| compound | space group | system | functional | calculated E_g [eV] | lab value |
|---|---|---|---|---|---|
| La2 O3 | P6/mmm | started as P-62m | GW (G0W0@PBE) | 2.67 | La2 O3 (P-3m1): band gap 5.4 eV (single crystal, optical absorption edge) |
| zinc-blende ScN | F-43m | at 4.5 GPa | GW (G0W0@PBE) | 3.51 | ScN (Fm-3m) at ambient pressure: band gap 0.9 eV |
| MgZn4O5 | P3m1 | P3m1 order with 20% unlike pairs | HSE06@PBE | 2.76 | Zn0.8Mg0.2O (alloy, wurtzite, P63mc): optical gap 3.75 eV (film, 300 K, nominal composition, Mg fraction 0.1725 by EDX, Tauc plot of absorption) |
| As1 Bi2 O8 V1 | I-4 | - | GW (G0W0@PBE) | 3.86 | - |
| Hf1 Pt7 Si8 | Pm | - | r²SCAN | 0.00 | - |
| LaPb3 | Pm-3m | on the lattice of LaIn3 | r²SCAN | 0.00 | unstrained LaPb3 (Pm-3m): band gap 0 eV (a metal, no gap) |
| CuO | P63mc | - | PBE+D4 | 0.00 | - |
| Al1 Ga1 O1 S5 Sc2 | Cm | - | GGA-PBEsol | 0.63 | - |
| Pt1 S8 Sn3 | P-3m1 | on the lattice of Sn3PtSe8 | HSEsol | 0.98 | - |
| Cd1 Mg1 Te4 Zn2 | Cm | - | r²SCAN | 1.77 | - |
| Fe1 Ni1 O6 Sc2 | R3 | - | GGA-PBE | 0.00 | - |
| Al4 As4 Ga1 P1 | R3m | -2% biaxial strain in the (0001) plane | HSEsol | 1.69 | - |